{"formula": "ordered Nb₂W₂.₅Mo₀.₅ (110) surface", "sg": "P4/mmm", "case": "film thickness 9.0 Å", "xc": "AM05", "E_vac − EF [eV]": 4.2}
{"formula": "CdZn3S4", "sg": "P-4m2", "case": "As substituting for S (next to 2 Cd and 2 Zn), 25% As", "xc": "HSE06", "calculated maximum bandgap in the neighbourhood of the Fermi energy [eV]": 0.547, "calculated highest occupied to lowest unoccupied eigenvalue gap [eV]": 0.000, "lab value": "Cd0.25Zn0.75S (alloy, P63mc): band gap 3.2 eV (film, optical absorption)"}